DFT results

Within LDA, Ge2 Sb1 Ta1 (space group R3m) is found to have a D(E) averaged from about 0.2 eV below to about 0.2 eV above EF of 0.571 states/eV per atom and an average vF of 3.761 10⁵ m/s.
F6 Fe1 Li2 Ni1 (space group P-1) was studied in r2SCAN, where its magnetic moment per atom equals 0.20 Bohr magnetons per atom.
Within B3PW91, Al2 As1 Ga1 Sb2 (space group P3m1) is found to have a theoretical electronic band gap of 1.07 eV.
Cu1 O2 Zn1 (space group P4/mmm) was studied in PBE, where its second-order elastic constant C44 equals -1.84 GPa.
Within GLLB-SC, F2 Se2 Si1 Sn1 (space group Pmn21) is found to have a theoretical electronic band gap of 2.31 eV.
Pd1 Pt1 Se2 Te2 (space group Pm) (at 1.5 GPa) was studied in r2SCAN, where its theoretical electronic band gap equals 0.00 eV.
Within PBE, Ag1 S2 V1 (space group C2/m) is found to have a D(E) averaged from about 0.4 eV below to about 0.4 eV above EF of 0.453 states/eV per atom.
Within r2SCAN, Ag1 Li2 (space group P6/mmm) is found to have a D(E) averaged from about 0.2 eV below to about 0.2 eV above EF of 0.318 states/eV per atom and an average vF of 8.660 10⁵ m/s.
Ag2 Au1 Bi2 (space group Cmce) (at 0.5 GPa) was studied in r2SCAN, where its V/N equals 23.4 A^3/atom.
Within PBEsol, ordered Na0.5Li0.5Se (space group P-6m2) is found to have a max. Γ phonon freq. (computed cell) of 260.9 cm⁻¹ and an energy relative to the P63/mmc ordering of -3.200 meV per atom.
Within PET-MAD-S 1.6 (machine-learned potential), Cd1 S1 Se1 Zn1 (space group P3m1) ([0001]–[11-20] shear strain: +1.12%) is found to have an elastic strain energy of 0.155 meV per atom and a shear stress component of 0.188 GPa.
Ag1 Cu2 Hg1 La4 Sb8 (space group I-42m) (-1% [001] uniaxial strain) was studied in PBE, where its mean lateral strain ε_lat equals 0.257 %.
Co2 Ni2 Pd1 (space group R-3m) (at 10 GPa) was studied in PBEsol, where its magnetic moment per atom equals 1.02 Bohr magnetons per atom.
ZnSiN2 (space group P-6m2) was studied in r2SCAN+rVV10, where its D_calc equals 4.414 g/cm3, its avg. NN distance rNN equals 1.801 Å, its unit-cell edge length a equals 3.119 Å, its unit-cell edge length c equals 5.423 Å and its average Si-site bond length (3 nearest neighbors) equals 1.801 Å.
Within r2SCAN, Ag1 Mo3 Pt1 W3 (space group Pmmm) is found to have a theoretical electronic band gap of 0.00 eV.
Within PBE, a freestanding sheet of GeS2 (germanium disulfide) is found to have a unit-cell edge length a of 3.515 Å, an avg. NN distance rNN of 2.264 Å and a thickness between the outermost atoms of 2.855 Å.
Nb2C (diniobium carbide) (space group Fd-3m) was studied in PBEsol, where its V/N equals 13.9 A^3/atom.
Within PBEsol, Al2 C1 Os6 (space group P4/mmm) is found to have a D(E) averaged from about 0.2 eV below to about 0.2 eV above EF of 0.968 states/eV per atom.
TlGaPAs (space group Pmm2) (+2% uniaxial strain along [001]) was studied in PBEsol, where its d_max from Ga to its first coordination shell equals 2.472 Å and its mean lateral strain ε_lat equals -0.660 %.
Within PBE, Mo5 N6 W1 (space group C2/m) (remark: doubtful: it includes the strain energy of another functional's geometry) is found to have a formation enthalpy of -0.41 eV/atom.
Within LDA, Ag3 Zn2 Zr3 (space group Pmm2) is found to have a D(E) averaged from about 0.2 eV below to about 0.2 eV above EF of 0.565 states/eV per atom.
Br6 Cs2 Ge1 Sn1 (space group P4/m) (+2.4% (100) biaxial strain) was studied in PBE, where its orientationally averaged effective hole mass (harmonic average) equals 0.056 mₑ.
Within r2SCAN+SOC, Hf1 N3 Nb1 Ti1 (space group I4mm) is found to have a D(E) averaged from about 0.2 eV below to about 0.2 eV above EF of 0.360 states/eV per atom.
In experiments on HfO2 (phase not stated), the formation enthalpy is -271.5 kcal/mol (298 K). Within PBEsol, t-hafnium oxide (remark: doubtful: it includes the strain energy of another functional's geometry) is found to have a formation enthalpy of -3.62 eV/atom.
Within HSE06@PBE, Bi5 Sb1 Se2 Te7 (space group P3m1) is found to have a theoretical min. direct gap of 0.343 eV.
ordered InTe0.5S0.5 (space group Cm) was studied in PBE, where its V/N equals 30.5 A^3/atom.
Within MACE-MPA-0 (machine-learned potential), C11b FeAl2 is found to have a bulk modulus of 141 GPa.
Au1 Cu1 In1 (space group P63/mmc) was studied in SevenNet-0 (machine-learned potential), where its V/N equals 17.3 A^3/atom.
Within PBEsol, La1 Zn2 (space group P6/mmm) is found to have a unit-cell edge length a of 4.605 Å, a unit-cell edge length c of 3.506 Å, a D_calc of 6.953 g/cm3, an avg. NN distance rNN of 2.834 Å, a minimum distance from Zn to its nearest neighbors of 2.659 Å and a d_max from Zn to its first coordination shell of 2.659 Å.
When unstrained HfV2O7 (Pa-3) is measured, a = 8.753 Å (diffraction). HfV2O7 (hafnium pyrovanadate) (space group Pa-3) (+2.4% (111) biaxial strain) was studied in PBEsol, where its unit-cell edge length a equals 8.939 Å, its D_calc equals 3.655 g/cm3, its avg. NN distance rNN equals 1.740 Å, its minimum distance from V to its nearest neighbors equals 1.693 Å, its d_max from V to its first coordination shell equals 1.763 Å and its out-of-plane strain ε⊥ for the (111) orientation equals -2.485 %.
GeBi2Sb2Te7 (space group P-3m1) (-1.2% biaxial strain in the (0001) plane) was studied in LDA, where its V/N equals 30.3 A^3/atom.
Within PBEsol, Al3 Ni1 Ru2 (space group Pmmm) (+2.25% strain along [100], no Poisson relaxation) is found to have a D(E) averaged from about 0.4 eV below to about 0.4 eV above EF of 0.381 states/eV per atom.